Computed values

With r2SCAN+rVV10, we obtain for chalcopyrite In0.5Al0.5As a mean linear thermal expansion at 300 K of 4.8 ppm/K, a mean linear thermal expansion from 300 to 1000 K of 5.4 ppm/K, a fully quasi harmonic thermal expansion at 300 K of 4.9 ppm/K, a mean Gruneisen parameter at 300 K of 0.65, a thermal pressure at 300 K of 0.98 MPa/K and a zero point swelling of 0.37 % of volume. Calculations on c-In2O3 with r2SCAN yield a mean linear thermal expansion at 300 K of 6.6 ppm/K, a mean linear thermal expansion from 300 to 1000 K of 7.8 ppm/K, a fully quasi harmonic thermal expansion at 300 K of 6.7 ppm/K, a mean Gruneisen parameter at 300 K of 1.29, a thermal pressure at 300 K of 3.2 MPa/K and a zero point swelling of 0.66 % of volume. Measurements on In2O3 (Ia-3) find a linear thermal expansion coefficient of 7.2 10⁻⁶/K (300 to 1273 K). With r2SCAN, we obtain for delafossite AgRhO2 a mean linear thermal expansion at 300 K of 6.3 ppm/K, a mean linear thermal expansion from 300 to 1000 K of 7.6 ppm/K, a fully quasi harmonic thermal expansion at 300 K of 6.4 ppm/K, a mean Gruneisen parameter at 300 K of 1.17, a thermal pressure at 300 K of 2.9 MPa/K and a zero point swelling of 0.64 % of volume. With r2SCAN, we obtain for Fe3Al2Si4 (space group Cmcm) a mean linear thermal expansion at 300 K of 8.4 ppm/K, a mean linear thermal expansion from 300 to 1000 K of 9.6 ppm/K, a fully quasi harmonic thermal expansion at 300 K of 8.7 ppm/K, an electrons part of thermal expansion of 0.1 ppm/K, a mean Gruneisen parameter at 300 K of 1.64 and a thermal pressure at 300 K of 4.7 MPa/K. Calculations on Ti3GeO8 (space group C222) with r2SCAN yield a mean linear thermal expansion at 300 K of 4.8 ppm/K, a mean linear thermal expansion from 300 to 1000 K of 6.2 ppm/K, a fully quasi harmonic thermal expansion at 300 K of 4.9 ppm/K, a mean Gruneisen parameter at 300 K of 1.03, a thermal pressure at 300 K of 2.8 MPa/K and a zero point swelling of 0.68 % of volume. Calculations on Zn4BeS5 (space group I-4m2) with r2SCAN yield a mean linear thermal expansion at 300 K of 7.2 ppm/K, a mean linear thermal expansion from 300 to 1000 K of 8.3 ppm/K, a fully quasi harmonic thermal expansion at 300 K of 7.4 ppm/K, a mean Gruneisen parameter at 300 K of 0.88, a thermal pressure at 300 K of 1.7 MPa/K and a zero point swelling of 0.63 % of volume. Calculations on BaY2O4 (space group Pnma) with r2SCAN yield a mean linear thermal expansion at 300 K of 9.6 ppm/K, a mean linear thermal expansion from 300 to 1000 K of 10.6 ppm/K, a fully quasi harmonic thermal expansion at 300 K of 10.0 ppm/K, a mean Gruneisen parameter at 300 K of 1.55, a thermal pressure at 300 K of 3.5 MPa/K and a zero point swelling of 0.60 % of volume. Measurements on BaY2O4 (Pnma) find a linear thermal expansion coefficient of 10.8 10⁻⁶/K (polycrystal, 88% dense, 300 to 1000 K, dilatometry). With r2SCAN, we obtain for V2AlC MAX phase a mean linear thermal expansion at 300 K of 7.0 ppm/K, a mean linear thermal expansion from 300 to 1000 K of 8.4 ppm/K, a fully quasi harmonic thermal expansion at 300 K of 7.2 ppm/K, an electrons part of thermal expansion of 0.2 ppm/K, a mean Gruneisen parameter at 300 K of 1.40 and a thermal pressure at 300 K of 3.8 MPa/K. In experiments on it, the linear thermal expansion coefficient is 9.4 10⁻⁶/K (polycrystal, 298 to 1473 K, dilatometry). With r2SCAN, we obtain for Lu2Ru2O7 (space group Fd-3m) a mean linear thermal expansion at 300 K of 8.0 ppm/K, a mean linear thermal expansion from 300 to 1000 K of 9.2 ppm/K, a fully quasi harmonic thermal expansion at 300 K of 8.4 ppm/K, a mean Gruneisen parameter at 300 K of 1.82, a thermal pressure at 300 K of 5.1 MPa/K and a zero point swelling of 0.65 % of volume. Calculations on Cu4TiS4 (space group I-42m) with r2SCAN yield a mean linear thermal expansion at 300 K of 12.8 ppm/K, a mean linear thermal expansion from 300 to 1000 K of 13.7 ppm/K, a fully quasi harmonic thermal expansion at 300 K of 13.9 ppm/K, a mean Gruneisen parameter at 300 K of 1.43, a thermal pressure at 300 K of 3.1 MPa/K and a zero point swelling of 0.65 % of volume. Calculations on Ca4P2O (space group I4/mmm) with r2SCAN yield a mean linear thermal expansion at 300 K of 15.4 ppm/K, a fully quasi harmonic thermal expansion at 300 K of 17.2 ppm/K, a mean Gruneisen parameter at 300 K of 1.76, a thermal pressure at 300 K of 3.0 MPa/K, a zero point swelling of 0.67 % of volume and a volume at 300 K of 21.98 Å³/atom. Calculations on Li8TaNb7O24 (space group R3) with r2SCAN yield a mean linear thermal expansion at 300 K of 11.9 ppm/K, a mean linear thermal expansion from 300 to 1000 K of 13.9 ppm/K, a fully quasi harmonic thermal expansion at 300 K of 12.7 ppm/K, a mean Gruneisen parameter at 300 K of 1.35, a thermal pressure at 300 K of 4.0 MPa/K and a zero point swelling of 1.09 % of volume. With r2SCAN, we obtain for Ca3Ta2O8 (space group C2/c) a mean linear thermal expansion at 300 K of 8.0 ppm/K, a fully quasi harmonic thermal expansion at 300 K of 7.0 ppm/K, a mean Gruneisen parameter at 300 K of 1.12, a thermal pressure at 300 K of 2.5 MPa/K, a zero point swelling of 0.69 % of volume and a volume at 300 K of 14.19 Å³/atom. With r2SCAN, we obtain for orthorhombic CaNbO3 a mean linear thermal expansion at 300 K of 8.3 ppm/K, a mean linear thermal expansion from 300 to 1000 K of 9.6 ppm/K, a fully quasi harmonic thermal expansion at 300 K of 8.7 ppm/K, a mean Gruneisen parameter at 300 K of 1.59, a thermal pressure at 300 K of 4.4 MPa/K and a zero point swelling of 0.67 % of volume. Calculations on ordered Sn0.875Ge0.125O2 (space group Immm) with r2SCAN yield a mean linear thermal expansion at 300 K of 3.9 ppm/K, a mean linear thermal expansion from 300 to 1000 K of 5.3 ppm/K, a fully quasi harmonic thermal expansion at 300 K of 4.0 ppm/K, a mean Gruneisen parameter at 300 K of 0.91, a thermal pressure at 300 K of 2.4 MPa/K and a zero point swelling of 0.63 % of volume. Calculations on rock-salt HfN (space group Fm-3m) with r2SCAN yield a mean linear thermal expansion at 300 K of 6.9 ppm/K, a mean linear thermal expansion from 300 to 1000 K of 8.0 ppm/K, a fully quasi harmonic thermal expansion at 300 K of 7.1 ppm/K, a mean Gruneisen parameter at 300 K of 1.97, a thermal pressure at 300 K of 5.7 MPa/K and a zero point swelling of 0.56 % of volume. In the lab, it shows a linear thermal expansion coefficient of 6.9 10⁻⁶/K (fcc).